Simulation summary

| crystal | space group | system | method | remark | result | measured |
|---|---|---|---|---|---|---|
| TaRuCN | P-6 | - | PET-OMat-S (machine-learned potential) | - | formation energy 0.10 eV/atom | - |
| sodium chloride | P6$_{3}$/mmc | - | GGA-PBEsol | - | density 1.804 g/cm³; mean distance to the nearest neighbour 2.728 Å; lattice constant a 4.725 Å; lattice constant c 5.566 Å; mean distance from the Na site to its 4 nearest neighbours 2.742 Å | NaCl (halite, Fm-3m): density = 2.163 g/cm³ (at STP) |
| PdPt$_{3}$Ge$_{2}$Si$_{2}$ | Pm | fixed Pt$_{3}$NiGe$_{2}$Si$_{2}$ cell | GGA-PBE | - | density of states within about 0.2 eV of the Fermi level 0.238 states/eV per atom | - |
| ErZrC4 | Pmmm | - | GGA-PBEsol | - | formation energy 0.10 eV/atom | - |
| phosphorus pentaselenide | Fdd2 | - | r²SCAN | - | calculated smallest direct gap 0.753 eV | - |
| FeCoNi | Imm2 | - | GGA-PBE | - | net magnetic moment 1.61 μB/atom | Fe0.3333Co0.3333Ni0.3333 (alloy, Fm-3m): saturation moment per atom = 1.7 μB (5 K, SQUID magnetometry) |
| Ti$_{6}$ZrN$_{7}$ | R$\bar{3}$m | under uniaxial strain of -0.75% in the [1$\bar{1}$00] direction | PET-OMAD-S (machine-learned potential) | - | volume 9.6 Å³/atom | - |
| AsNbO$_{4}$ | Pna2$_{1}$ | +2.4% uniaxial deformation along [001], cell otherwise fixed | GGA-PBEsol | - | calculated band gap 2.71 eV | - |
| MoZrHfN$_{3}$ | P3m1 | - | GGA-PBE | - | density of states within about 0.4 eV of the Fermi level 0.448 states/eV per atom | - |
| AlCoMnNb | F$\bar{4}$3m | (001) plane strained biaxially by -1.5%, remaining dimensions unchanged | MACE-MPA-0 (machine-learned potential) | without LO-TO splitting | highest zone-center phonon frequency 348 cm-1 | - |
| lutetium | P6$_{3}$/mmc | external pressure of 6 GPa | GGA-PBEsol | - | lattice constant a 3.333 Å; lattice constant c 5.194 Å; density 11.63 g/cm³; mean distance to the nearest neighbour 3.232 Å; shortest distance from Lu to its first shell of neighbours 3.232 Å; longest distance from Lu to its first shell of neighbours 3.333 Å | Lu (hcp, P63/mmc) at ambient pressure: a = 3.505, c = 5.549 Å (297 K); Lu (hexagonal, P63/mmc) at ambient pressure: density = 9.84 g/cm³ (298 K) |
| zinc-blende boron phosphide | F$\bar{4}$3m | - | GFN1-xTB (tight binding) | - | hole mass (harmonic mean over directions) 0.236 m_e | - |
| scandium tantalate | I4$_{1}$/a | strained +2.25% in shear between [110] and [001] | GGA-PBE | doubtful | mean electron effective mass 2.07 m_e | - |
| NiAs-type CrSb | P63/mmc | at 5 GPa | GGA-PBEsol | - | lattice constant a 3.885 Å; lattice constant c 5.632 Å; density 7.838 g/cm³; mean distance to the nearest neighbour 2.648 Å; shortest distance from Sb to its first shell of neighbours 2.648 Å; longest distance from Sb to its first shell of neighbours 2.648 Å | CrSb (NiAs type, P63/mmc) at ambient pressure: a = 4.11 Å; CrSb (hexagonal, P63/mmc) at ambient pressure: density = 7.11 g/cm³ (298 K) |
| Zn$_{2}$Mg$_{2}$SSe$_{3}$ | P3m1 | - | GGA-PBEsol | without LO-TO splitting | highest zone-center phonon frequency 338 cm-1 | - |
| tetragonal HfSnTe4 | I-4, no. 82 | -2.4% biaxial strain parallel to (001) | CHGNet 0.3.0 (machine-learned potential) | doubtful: it relaxed to a cell whose proportions differ from the given one's by over 8% | volume 40.9 Å³/atom | - |